Computed values

formula, symmetry, theory, remark, result, lab value
Y4MnSe7 (yttrium manganese selenide), Cm, r2SCAN meta-GGA, -, enthalpy of formation -1.95 eV/atom, -
CdBeGe2P4, I-4, r2SCAN meta-GGA, -, "largest eigenvalue of κ_lat (r2SCAN, phonon BTE, T = 300 K) 21.45 W/mK", -
Li2CdTiO4 (lithium cadmium titanium oxide), I-42m, r2SCAN meta-GGA, -, "largest eigenvalue of κ_lat (r2SCAN, phonon BTE, T = 300 K) 8.07 W/mK", -
OsSb4, C2/m, r2SCAN meta-GGA, -, net magnetic moment μ 0.00 μB per atom, -
CaCd2Sb2 (calcium cadmium antimonide), P-3m1, r2SCAN meta-GGA, -, net magnetic moment μ 0.00 μB per atom, -
Ga2Te3, Imm2, r2SCAN meta-GGA, -, net magnetic moment μ 0.00 μB per atom, -
BaMg5O6 (barium magnesium oxide), C2/m, "r²SCAN, harmonic", -, "softest optical mode frequency at the Γ point (r2SCAN, negative for an unstable mode) -130 1/cm; highest zone-centre mode frequency from r²SCAN, neglecting LO–TO splitting 596 1/cm; softest cell-doubling zone-boundary phonon in r2SCAN (imaginary frequencies given as negative) -127 1/cm; most negative vibrational frequency with the r2SCAN meta-GGA (0 if all frequencies are real) -130 1/cm; highest lattice vibrational frequency from the r2SCAN meta-GGA 697 1/cm", -
YAlO3, Pnma, r2SCAN meta-GGA, without LO-TO splitting, highest Γ-point phonon frequency 737 1/cm, -
NiNb2O10Se2, P-1, r²SCAN+DMFT at 600 K with no U on the anions, -, E(α = 5 μm⁻¹) in DMFT (insulator) 3.5 eV; solar-weighted absorptance of a 200 nm layer from dynamical mean-field theory 3 %; DMFT absorption coefficient at 633 nm 0.0 per μm; reflectivity at 633 nm (DMFT) 15 %; PM-state gap in the DMFT optical-response calculation 2.7 eV, -
Ga2AlP3 (gallium aluminum phosphide), I-4m2, r2SCAN meta-GGA, -, mean atomic volume 20.4 Å³/atom, -
strontium dialuminate, C2/c, G0W0@r²SCAN, -, calculated G0W0 direct quasiparticle gap 7.01 eV, -
Hf4N5 (hafnium nitride), I4/m, "the bands' velocities (r²SCAN, with PBEsol's spin-orbit correction)", -, "unscreened free-carrier plasma energy (r2SCAN meta-GGA, any SOC correction included) 3.71 eV", -
BaPdS2 (barium palladium sulfide), Cmcm, r2SCAN meta-GGA, -, "largest eigenvalue of κ_lat (r2SCAN, phonon BTE, T = 300 K) 2.32 W/mK; lattice thermal conductivity enhancement on isotopic purification at 300 K (r2SCAN) 1.0 %", -
Ca14CuCdO16 (calcium copper cadmium oxide), Pmmm, r²SCAN+U, -, ρ 3.82 g/cm^3; formation energy with respect to competing phases 29 meV atom⁻¹, -
γ-indium(II) selenide, R3m, r2SCAN meta-GGA, -, optical dielectric constant calculated with r2SCAN 7.22, electronic permittivity = 7.4 (in the basal plane)
CdHo2S4 spinel, -, r²SCAN+rVV10, -, "largest eigenvalue of κ_lat (r2SCAN, phonon BTE, T = 300 K) 5.98 W/mK", -